- SiSn (space group R3m): LDA volume 25.8 Å³/atom
- MoTi (space group Cmmm), -0.5% uniaxial strain along [010]: SevenNet-l3i5 (machine-learned potential) volume 16.1 Å³/atom
- fluorite-type plumbous fluoride: PBEsol (remark: doubtful) hole mass (harmonic mean over directions) 4.591 m_e
- ScB<sub>2</sub>As<sub>3</sub> (space group P-3m1): MACE-MPA-0 (machine-learned potential) (remark: doubtful: it includes the strain energy of another functional's geometry) formation energy 0.06 eV/atom
- ReCrO<sub>6</sub> (space group P4mm): PET-OMat-S (machine-learned potential) (remark: doubtful: it relaxed to a cell whose proportions differ from the given one's by over 8%) bulk modulus 44 GPa
- LaSi<sub>2</sub>TaO<sub>8</sub> (space group I-4m2): PBE formation energy -2.85 eV/atom
- Mn2SeTe (space group P3m1), on the lattice of Zn2SeTe: PBE mean Fermi velocity 1.718 10⁵ m/s, largest spin moment on one atom 4.164 μB
- Si2N2O (space group Cmc21): PET-OMat-S (machine-learned potential) (remark: without LO-TO splitting) highest zone-center phonon frequency 1047 cm-1
- Pb<sub>3</sub>SrBa<sub>2</sub>O<sub>9</sub> (space group Cmmm): PBEsol calculated band gap 0.00 eV
- Al<sub>2</sub>AsP (space group P3m1): LDA elastic constant C33 167.0 GPa, elastic constant C44 35.91 GPa, Poisson's ratio (Hill average) 0.269, Vickers hardness (empirical estimate) 6.695 GPa, longitudinal speed of sound in a polycrystal 6.684 km/s, transverse speed of sound in a polycrystal 3.758 km/s
- rock-salt ZrN (space group Fm-3m), -0.75% biaxial strain in the (001) plane: PBE volume 12.0 Å³/atom; vs experiment: unstrained ZrN (Fm-3m): volume 11.99 Å³/atom (diffraction)
- SnAgNi<sub>2</sub> (space group Fm-3m): PBE volume 14.8 Å³/atom
- Al<sub>3</sub>FeY<sub>2</sub> (space group R-3m): PBE formation energy -0.42 eV/atom
- L12 lanthanum tristannide, +0.75% uniaxial strain along [001]: r2SCAN (remark: without LO-TO splitting) highest zone-center phonon frequency 141 cm-1
- MnNb2O6 (space group P42/mnm), +1.6% uniaxial strain along [110]: PBE calculated band gap 0.41 eV
- Mn<sub>2</sub>NCl (space group P3m1): RPBE calculated band gap 0.00 eV
- tetragonal PbTiO3 (space group P4mm): PBEsol lowest optical phonon at the zone centre (negative if imaginary) 89.30 cm⁻¹, mean electronic relative permittivity 7.190, long-wavelength refractive index (mean over directions) 2.681, birefringence (extraordinary less ordinary index) -0.111; vs experiment: electronic permittivity 6.25, refractive index 2.668 (ceramic, at 633 nm)
- Ta<sub>4</sub>S<sub>3</sub>Se<sub>5</sub> (space group Pm): PBE+D3(BJ) shortest distance from S to its first shell of neighbours 2.452 Å, longest distance from S to its first shell of neighbours 2.480 Å
- ZrCuSiAs-type MnLaAsO, at 4 GPa: SCAN net magnetic moment 0.00 μB/atom
- BaCaCu2O4 (space group Amm2): PBE density 5.001 g/cm³, mean distance to the nearest neighbour 2.058 Å, lattice constant a 4.021 Å, lattice constant b 3.738 Å, lattice constant c 16.28 Å, mean distance from the Ca site to its 7 nearest neighbours 2.648 Å
- fluorite-type nickel disilicide, at 16 GPa: GFN1-xTB (tight binding) volume 13.2 Å³/atom; vs experiment: NiSi2 (Fm-3m) at ambient pressure: volume 13.17 Å³/atom (diffraction)
- VOBrI, two-dimensional (2D) nanosheet: PBEsol net magnetic moment 0.25 μB/atom
- norsethite MgBaC<sub>2</sub>O<sub>6</sub> (space group R-3c), at 4 GPa: PBEsol hole mass (harmonic mean over directions) 3.012 m_e
- tetragonal WSi2 (space group I4/mmm): PBE (remark: without LO-TO splitting) highest zone-center phonon frequency 439 cm-1; vs experiment: WSi2 (I4/mmm): highest zone-centre phonon 450 cm⁻¹ (film, Raman scattering)
- Zn<sub>4</sub>TiSrSb<sub>4</sub> (space group P2/m): PBEsol density of states within about 0.2 eV of the Fermi level 0.469 states/eV per atom
- NaCl-type molybdenum mononitride: optB88-vdW density of states within about 0.2 eV of the Fermi level 0.907 states/eV per atom
- hafnium zirconate (space group P2<sub>1</sub>/c): PBEsol formation energy -3.56 eV/atom
- Ga<sub>3</sub>Sb<sub>2</sub>P<sub>5</sub> (space group R3m): PET-OMAD-S (machine-learned potential) lowest optical phonon at the zone centre (negative if imaginary) 32.93 cm⁻¹
- ZnFeMn<sub>2</sub>C (space group P4/mmm): MACE-MPA-0 (machine-learned potential) volume 11.5 Å³/atom
- InBPSb (space group Pmm2): r2SCAN calculated band gap 0.00 eV
- NbCrS<sub>4</sub> (space group Cmmm), -2.25% biaxial strain in the (001) plane, other dimensions held: PBEsol density of states within about 0.2 eV of the Fermi level 0.532 states/eV per atom, spin polarisation near the Fermi level 15.85 %, largest spin moment on one atom 2.060 μB, energy relative to the unstrained cell 15.74 meV/atom, mean in-plane stress, positive in tension -6.242 GPa
- GeBr4 (space group P21/c), at 1 GPa: MACE-MPA-0+D3(BJ) (machine-learned potential) volume 32.4 Å³/atom; vs experiment: GeBr4 (P21/c) at ambient pressure: volume 34.68 Å³/atom (93 K, diffraction)